DFT results

r2SCAN meta-GGA run on TlBO3 (R-3c) finished: density-of-states mass of the electrons = 0.37 mₑ, electron mass in the lightest direction = 0.29 mₑ, electron mass in the heaviest direction = 0.61 mₑ, electrons' distance to the next band at their edge = 3.45 eV, density-of-states mass of the holes = 4.25 mₑ, hole mass in the lightest direction = 1.26 mₑ
DFT (PBE) run on BaSrMg4 (P63mc) finished: density = 2.73 g/cm³, energy above competing phases = 2 meV/atom, cohesive energy = 1.68 eV/atom, states at Fermi level = 0.83 per eV per atom
r2SCAN meta-GGA run on Fe3Ru4Ge (Im-3m) finished: energy of formation = -0.09 eV/atom
HSE06 hybrid DFT run on Sn2SeBr2 (P21/m) finished: theoretical least direct gap = 1.92 eV
r2SCAN meta-GGA run on Li2MgGa3 (I41/amd) finished: volume = 16.7 Å³/atom
r2SCAN meta-GGA run on Nb3Rh4Pd2B6 (P1) finished: net moment = 0.00 μB/atom
r2SCAN meta-GGA run on Cd(IO3)2 (P21) finished: bulk modulus = 28 GPa
r2SCAN meta-GGA run on Zr2Os (I4/mcm) finished: energy of formation = -0.40 eV/atom
r2SCAN meta-GGA run on ThCu2Si2 (I4/mmm) finished: phonon-limited resistivity at 300 K = 24.8 μΩ cm
HSE06 hybrid DFT run on LiReN2 (P63/mmc) finished: theoretical least direct gap = 2.92 eV
r2SCAN+rVV10 run on CsHgScSe3 (P21/m) finished: lowest optical vibration = 30 cm⁻¹, highest vibration at Γ, with the longitudinal shift = 272 cm⁻¹, total width of the hyperbolic ranges = 157 cm⁻¹, lowest polar vibration = 30 cm⁻¹
DFT (PBE) run on Li2Ni2IrSi (P-3m1) finished: volume = 11.2 Å³/atom
r2SCAN meta-GGA run on NaOH (Pmn21) finished: electronic permittivity = 2.17, lowest optical vibration at Γ = 98 cm⁻¹, highest vibration at Γ, with the longitudinal shift = 3744 cm⁻¹
r2SCAN+D4 run on beta-TeI finished: volume = 39.7 Å³/atom; vs experiment: volume 37.97 Å³/atom (diffraction)
r2SCAN meta-GGA run on NaBeSb (P63/mmc) finished: highest vibration at Γ, without the longitudinal shift = 528 cm⁻¹, frequency of the strongest Raman line = 528 cm⁻¹, scattering efficiency of the strongest Raman line above 50 cm⁻¹ = 2242.2 10⁻⁹ per cm and steradian, scattering efficiency of all the Raman lines above 50 cm⁻¹, longitudinal ones aside = 2242.2 10⁻⁹ per cm and steradian, share of the strongest Raman line in the area of all above 50 cm⁻¹, longitudinal ones aside = 100 %
r2SCAN+D4 run on NOClF2 (P21/m) finished: energy of formation = -0.52 eV/atom
r2SCAN meta-GGA run on TaGaAl2 (I4/mmm) finished: theoretical band gap = 0.00 eV
r2SCAN meta-GGA run on Pt3Cd2Zn (P4/mmm) finished: energy of formation = -0.48 eV/atom
r2SCAN+rVV10 run on Rb2BrCl5 (R-3m) finished: density = 3.12 g/cm³, energy above competing phases = 10 meV/atom, cohesive energy = 2.49 eV/atom
r2SCAN+rVV10, averaged at 300 K run on RbBaP (F-43m) finished: mean hole mass = 1.64 mₑ
linear response in PBEsol run on Ta2NbGaB4 (P3m1) finished: electron-phonon coupling λ = 0.39
r2SCAN meta-GGA run on AcNi2 (P6/mmm) finished: theoretical band gap = 0.00 eV
r2SCAN+rVV10 run on Na2LiAlF6 (Fm-3m) finished: net moment = 0.00 μB/atom
DFT (PBE) run on CaYb2Ga2H2 (I4/mmm) finished: volume = 18.8 Å³/atom